Formula, Symmetry, Theory, Optical anisotropy Δn, Optical index n, experimental value
Mg2ZnP2, P3m1, "r²SCAN, of the electrons alone, at long wavelengths", 0.073, 3.048, -
La2MgO4, Cmce, "r²SCAN, of the electrons alone, at long wavelengths", 0.113, 2.110, -
Ti3Po2O10, P-1, "HSE06, of the electrons alone, at long wavelengths", 0.242, 2.409, -
rhombohedral bismuth iron oxide, R3c, "HSE06, on the structure from r²SCAN+U+rVV10, of the electrons alone, at long wavelengths", 0.127, 2.536, "size of the birefringence 0.34 (at 550 nm, optically negative, 297 K, retardation measured on an oblique cut); BiFeO3 (R3c): refractive index 2.6 (film, at 635 nm, approximate, on quartz, grown at 700 °C, transmission)"
Li2CaGe2Te4, R-3m, "r²SCAN, of the electrons alone, at long wavelengths", 0.564, 3.397, -
Zr3Ni3Sb4, I-43d, "r²SCAN, of the electrons alone, at long wavelengths", 0.000, 5.505, -
Zr7TiNb8O24N8, P1, "HSE06, of the electrons alone, at long wavelengths", 0.215, 2.521, -
LiBiSe2, Fd-3m, "r²SCAN, of the electrons alone, at long wavelengths", 0.000, 3.233, -